Computed values

ordered Ge0.2Si0.8C (Cm) | GFN1-xTB (tight binding) | lowest optical-branch frequency at the BZ center (negative for an imaginary mode): 184.4 cm-1
Zn3Hg2S4Se (I-4m2) | r2SCAN-L | computed minimum vertical band gap: 0.566 eV
Ag2GeSTe2 (Cmc21), -0.8% uniaxial strain along [100] | r2SCAN | a-axis length: 13.09 Å | unit-cell parameter b: 7.420 Å | c-axis lattice parameter: 6.880 Å | volumetric mass density: 5.722 g/cc | average distance from each atom to its closest neighbor: 2.470 Å | minimum first-shell distance around Ag: 2.545 Å
Ag3Pd3InSb (Imm2), +2.4% biaxial strain in the (010) plane, other dimensions held | vdW-DF3-opt2 | density of states within about 0.2 eV of the Fermi energy: 0.392 states/eV per atom
C7H3F2N (P21/m), at 6 GPa | r2SCAN+D3(BJ)-ATM | electron band mass: 3.58 m_e
monoclinic Cu2SiS3 (Cc), at 2.5 GPa | PBEsol | electron band mass: 0.23 m_e
IrTeBr (Pmmn) | rVV10 (remark: without LO-TO splitting) | ω_max(Γ): 191 cm-1
4Hb-TaS2, -1.5% uniaxial strain along [1-100] | LDA | density of states within about 0.4 eV of the Fermi energy: 0.519 states/eV per atom
monoclinic ZrO2 (P21/c), +6.75% shear strain between [100] and [010] | HSE06 | computed minimum vertical band gap: 5.355 eV | energy difference ΔE with respect to the unstrained lattice: 21.80 meV per atom | τ: 8.696 GPa; vs experimental value: unstrained ZrO2 (monoclinic, P21/c): smallest direct gap 5.3 eV (electron energy loss spectroscopy)
KZnP (P-6m2) | PET-MAD-S 1.6 (machine-learned potential) | stiffness matrix element C44: 17.66 GPa | Poisson's ratio νH in the Hill approximation: 0.213 | longitudinal wave velocity of the polycrystalline aggregate: 5.227 km s⁻¹ | transverse wave speed cT in a polycrystalline solid: 3.156 km s⁻¹ | Debye temperature from elastic constants: 359.8 K
CuInSe2 (C2/m), P2/m order with 50% unlike pairs | r2SCAN (remark: doubtful: it includes the strain energy of another functional's geometry) | total energy with respect to the R-3m-ordered phase: 0.012 meV per atom
Cs2MgPbP2 (P-4m2) | r2SCAN | volume per atom: 32.8 Å³/atom
CuSnSb2 (I-42d), at 4.5 GPa | HSE06 | computed energy gap: 0.00 eV
ordered Pd2Ge0.5Si0.5 (P4/mmm) | PET-OMat-S (machine-learned potential) | volume per atom: 16.3 Å³/atom
TiPd2 (I4/mmm), -3% uniaxial strain along [100] | PBEsol | volume per atom: 14.9 Å³/atom
Pb2Ca2Sb2Se (I4/mmm) | SevenNet-0 (machine-learned potential) (remark: doubtful: it relaxed to a cell whose proportions differ from the given one's by over 8%) | volume per atom: 34.9 Å³/atom
PbS (P63mc), on the lattice of PbSe | r2SCAN+rVV10 | average distance from each atom to its closest neighbor: 2.718 Å | mean bond length between the S site and its 3 nearest neighbours: 2.718 Å
Mn2Ge (P63/mmc) | PBEsol+SOC | magnetic moment per atom: 1.36 μB per atom
NaLiZnO2 (P3m1), -3.6% uniaxial strain along [0001] | r2SCAN | electron band mass: 0.31 m_e
Cd4SSe2Te (I-42m) | AM05 | lowest optical-branch frequency at the BZ center (negative for an imaginary mode): 36.14 cm-1
As2S3 (Pnma), on the lattice of Sb2S3 | HSE06+D3(BJ) | computed energy gap: 1.40 eV; vs experimental value: unstrained As2S3 (amorphous, glass): band gap 2.5 eV
Ti2HfC (P63/mmc) | HSE06 | lowest optical-branch frequency at the BZ center (negative for an imaginary mode): 35.78 cm-1
HfTi2PdNi3Sb4 (Pm) | r2SCAN | density of states within about 0.4 eV of the Fermi energy: 0.423 states/eV per atom | Voigt–Reuss–Hill shear modulus: 46.00 GPa | polycrystalline Young's modulus (Hill): 120.6 GPa | Poisson's ratio νH in the Hill approximation: 0.311 | longitudinal wave velocity of the polycrystalline aggregate: 4.448 km s⁻¹ | transverse wave speed cT in a polycrystalline solid: 2.328 km s⁻¹
V3IrN (Pm-3m) | PBEsol | lowest optical-branch frequency at the BZ center (negative for an imaginary mode): 134.9 cm-1
Al2Si2O7 (Fd-3m) | LDA | formation enthalpy: -2.99 eV per atom; vs experimental value: Al2Si2O7 (phase not stated): formation enthalpy -767.5 kcal/mol, or -3.026 eV/atom (298 K)
Nb2CrSi6 (C222) | BEEF-vdW | volume per atom: 13.8 Å³/atom
Mo2VSe6 (C2/m) | rev-vdW-DF2 | magnetic moment per atom: 0.04 μB per atom
CsICl6 (R-3), -4.5% biaxial strain in the (0001) plane, other dimensions held | r2SCAN | hole eff. mass (directional harmonic avg.): 3.026 m_e | median optical transition energy: 4.935 eV | energy difference ΔE with respect to the unstrained lattice: 14.77 meV per atom | average of the two in-plane principal stresses (tension taken as positive): -1.783 GPa
ZrHf2PtS8 (P3m1) | HSE06 | computed minimum vertical band gap: 2.076 eV
C3H9ClSi (P21/m), at 8 GPa | rVV10 | volume per atom: 7.9 Å³/atom; vs experimental value: C3H9ClSi (P21/m) at ambient pressure: volume 11.72 Å³/atom (157 K, diffraction)
As2S2Se (R3m) | rev-vdW-DF2 | stiffness matrix element C33: 42.88 GPa | stiffness matrix element C44: 21.25 GPa | Poisson's ratio νH in the Hill approximation: 0.231
InSb-I, +1.6% biaxial strain in the (110) plane | LDA | volume per atom: 34.4 Å³/atom; vs experimental value: unstrained InSb (F-43m): volume 33.98 Å³/atom (diffraction)